Simulation summary

Task: estimate the DD-r2SCANH with spin-orbit coupling result for MgIn2SnP4 (space group I-42m, #121).
Answer: calculated energy gap 1.99 eV

Q: What does r2SCANh give for Bi2Ti2O7 (space group P31)?
A: The calculated energy gap is 3.76 eV.
As measured, Bi2Ti2O7 (Fd-3m) has a band gap of 3.0 eV.

Task: estimate the TASK result for LaAlF6 (space group R-3m, #166).
Answer: calculated energy gap 6.51 eV

Task: estimate the r2SCAN meta-GGA result for ScMo2SiS7 (space group P312, #149).
Answer: calculated energy gap 1.01 eV

Q: What does HSE06 hybrid DFT give for Tl2Hg2ZnS4 (space group C2/c)?
A: The calculated energy gap is 1.81 eV.

Task: estimate the HSE06 hybrid DFT result for Li2CaYPd2PbBi (space group P-4m2, #115).
Answer: calculated energy gap 0.09 eV

Q: What does r2SCAN+rVV10 give for Pd2S3 (space group Pmmn)?
A: The calculated energy gap is 0.24 eV.

Q: What does r2SCAN meta-GGA give for SrMo5O8 (space group P2_1/c, #14)?
A: The calculated energy gap is 0.24 eV.

Task: estimate the r2SCANh result for BaHgSnP2 (space group Cc, #9).
Answer: calculated energy gap 0.94 eV

Q: What does HSE06 hybrid DFT give for Ca4NiO5 (space group C2/m)?
A: The calculated energy gap is 4.91 eV.

Q: What does r2SCAN meta-GGA give for Si12C13P (space group I-4, #82)?
A: The calculated energy gap is 0.00 eV.

Task: estimate the HSE06 hybrid DFT result for TlDySe2 (space group R-3m, #166) (remark: 4f levels left out).
Answer: calculated energy gap 1.71 eV

Task: estimate the HSE06 hybrid DFT result for LiVRuSi (space group P4/nmm, #129).
Answer: calculated energy gap 0.11 eV

Task: estimate the r2SCAN meta-GGA result for CdZn4O5 (space group I-4).
Answer: calculated energy gap 0.78 eV

Task: estimate the HSE06 hybrid DFT result for Y2O2S (yttrium oxysulfide) (space group Immm, #71).
Answer: calculated energy gap 4.13 eV
In experiments on Y2O2S (P-3m1), the band gap is 4.6 eV.

Q: What does HSE06 hybrid DFT give for CuAlGe2N4 (space group Pc)?
A: The calculated energy gap is 2.50 eV.